{"formula": "InSb3Se3Te3", "sg": "Pm", "xc": "LDA", "V/N [Å^3/atom]": 28.0}
{"formula": "CuAu-type NbIr", "xc": "MS2", "V/N [Å^3/atom]": 15.6, "measured": "volume 15.65 Å³/atom (diffraction)"}
{"formula": "Mg4CuZn", "sg": "I422", "xc": "r2SCAN", "DOS within ~0.4 eV of EF [states/eV per atom]": 0.329}
{"formula": "BaSrAg2As2", "sg": "P-3m1", "xc": "OFR2", "calculated bandgap [eV]": 0.00}
{"formula": "Ga2AlPAs2", "sg": "I-4m2", "case": "(001) biaxial strain, ε = +1.6%", "xc": "PBEsol", "remark": "without LO-TO splitting", "ω_max(Γ) [cm^-1]": 377}
{"formula": "InGa5Se6", "sg": "Cm", "xc": "HSE06+D3(BJ)", "CBM effective mass [m0]": 0.20}
{"formula": "InGa6P7", "sg": "R3m", "case": "at p = 4 GPa", "xc": "r2SCAN", "V/N [Å^3/atom]": 20.1}
{"formula": "LiAlSi", "sg": "F-43m", "xc": "r2SCAN", "lattice parameter a [Å]": 5.910, "mass density [g/cc]": 1.995, "average distance from each atom to its closest neighbor [Å]": 2.559, "measured": "a = 5.922 Å (MgAgAs type)"}